perovskite lanthanum rhodate; PBE; average volume per atom 12.8 Å³ per atom; vs measured: volume = 12.43 Å³/atom (294 K, diffraction)
Na3La3Mo20S46 (Pm); r²SCAN+rVV10; average volume per atom 19.3 Å³ per atom